crystal	space group	functional	atomic volume [Å³ per atom]	experiment
Bi2TeS2	P3m1	rev-vdW-DF2	29	-
HfTa2C2	P-3m1	r²SCAN	13	-
HfFe	Pm-3m	r²SCAN	15	-
Be5TiN4	Pbcm	r²SCAN	7	-
Zr11N12	R-3m	r²SCAN	12	-
Sr2HfTiO6	P21/c	r²SCAN	13	-
ScV2Al20	Fd-3m	r²SCAN	16	volume 16.56 Å³/atom (diffraction)
SrPbTe2	P4/mmm	r²SCAN+rVV10	36	-
Te6S3O20	Pm	r²SCAN+D4	15	-
Pt6InGa5	Pmmn	r²SCAN	17	-
LiAgMgGaAlS5	P21	HSE	21	-
Bi5Ti2Ta15Nb2O54	P1	r²SCANh	13	-